Computed values

compound & symmetry & case & experimental value & functional & remark & result \\
\hline
VSnS$_{3}$Se & P3m1 & - & - & PBE+D3(BJ) & - & V/N 20.5 Å³/atom \\
VW$_{2}$NbS$_{8}$ & P3m1 & +0.75% (0001) biaxial strain & - & PBE+D3(BJ) & - & unit-cell parameter a 3.211 angstrom; c-axis lattice parameter 23.79 angstrom; volumetric mass density 6.004 g/cm^3; mean nearest-neighbour (NN) spacing 2.411 angstrom; shortest center-to-vertex distance in the V coordination polyhedron 2.360 angstrom; largest V–ligand distance in the first coordination shell 2.364 angstrom \\
ordered LuIn$_{0.5}$Ga$_{0.5}$Se$_{3}$ & P$\bar{3}$m1 & - & - & r²SCAN & - & V/N 28.0 Å³/atom \\
PtPdS$_{4}$ & - & two-dimensional (2D) nanosheet, ε$_{biax}$ = -3% in plane & - & PBE & doubtful & harmonic mean of the directional hole effective masses 2.242 m₀ \\
NaCuSe & P4/nmm & - & - & PBE & - & frequency of the lowest Γ-point optical mode (negative values denote imaginary frequencies) 44.17 1/cm \\
ordered Zr$_{0.5}$Ti$_{0.5}$Se$_{2}$ & I$\bar{4}$m2 & - & - & PW91 & - & calculated E$_{g}$ 0.00 eV \\
ordered Sc$_{0.5}$Al$_{0.5}$BN$_{2}$ & Pm & -3% [001] uniaxial strain & - & r2SCAN0 & - & calculated smallest direct gap 4.550 eV \\
CrNbSe$_{4}$ & - & two-dimensional (2D) nanosheet, ε$_{biax}$ = +2.4% in plane & - & revPBE & - & net magnetization 0.50 Bohr magnetons per atom \\
Au$_{4}$CuIn$_{2}$Sn & Pmm2 & at 16 GPa & - & r²SCAN & - & near-Fermi-level density of states (DOS, window half-width ≈ 0.2 eV) 0.291 states/eV per atom \\
ordered Ba$_{0.5}$Sr$_{0.5}$WO$_{3}$ & P4/mmm & - & - & PBEsol & - & volumetric mass density 8.914 g/cm^3; mean nearest-neighbour (NN) spacing 2.159 angstrom; unit-cell parameter a 4.000 angstrom; c-axis lattice parameter 8.019 angstrom; average of the 6 shortest interatomic distances from the W site 2.002 angstrom \\
Ti2N2O & Cmc21 & -4.5% uniaxial strain along [100], other dimensions held & - & PET-OMat-S (machine-learned potential) & - & strain energy E$_{s}$ 13.78 meV per atom; uniaxial stress (tension positive) -5.170 GPa \\
CdSe & P6$_{3}$/mmc & cell parameters taken from CdS & unstrained CdSe (wurtzite, P63mc): bulk modulus = 53 GPa & PBEsol & - & incompressibility 122 GPa \\